{"formula": "full-Heusler MnCo2Si", "xc": "PBEsol+SOC", "magnetic moment [μB/atom]": 1.25, "experiment": "saturation moment per atom = 1.225 μB"}
{"formula": "CrMnP2", "sg": "#31", "xc": "optB86b-vdW", "magnetic moment [μB/atom]": 0.33}